Calculated properties

| Compound | Space group | System | expt. | Method | Remark | Highest Γ-point phonon frequency [cm^-1] |
|---|---|---|---|---|---|---|
| Li₂BaSi₄ | Ima2 | - | - | DFT-PBE | without LO-TO splitting | 486 |
| MgSnN2 | R3m | - | - | BLYP | without LO-TO splitting | 601 |
| NbSi₃C₄ | P-4m2 | - | - | MACE-MPA-0 (machine-learned potential) | without LO-TO splitting | 733 |
| InGa3AlP5 | R3m | - | - | DFT-r2SCAN | without LO-TO splitting | 459 |
| cubic Laves phase ThRu₂ | - | - | - | DFT-PBEsol | without LO-TO splitting | 254 |
| hcp Ag | - | biaxial ε∥ = +2.4%, (10-10) plane | - | optB88-vdW | without LO-TO splitting | 164 |
| hexagonal Ge₂Sb₂Te₅ | - | biaxial ε∥ = -2.4%, (0001) plane | unstrained Ge2Sb2Te5 (alloy, P-3m1): highest zone-centre phonon 173.4 cm⁻¹ (Raman scattering at 633 nm) | rVV10 | without LO-TO splitting | 166 |
| AlSb | F-43m | - | highest zone-centre phonon 319 cm⁻¹ (infrared reststrahlen reflectivity) | DFT-r2SCAN | without LO-TO splitting | 316 |
| lonsdaleite (C) | P6₃/mmc | - | C (diamond, Fd-3m): highest zone-centre phonon 1332 cm⁻¹ (single crystal, T2g, Raman) | DFT-PBEsol | without LO-TO splitting | 1337 |
| CsKCl2 | R-3m | - | - | DFT-PBEsol | without LO-TO splitting | 142 |
| cubic BaTiO3 | Pm-3m | -2.4% uniaxial strain along [110] | unstrained BaTiO3 (P4mm): highest zone-centre phonon 515 cm⁻¹ (single crystal, Raman) | DFT-PBE | without LO-TO splitting | 475 |
| Al₄PAs₂Sb | R3m | - | - | MACE-MPA-0 (machine-learned potential) | without LO-TO splitting | 406 |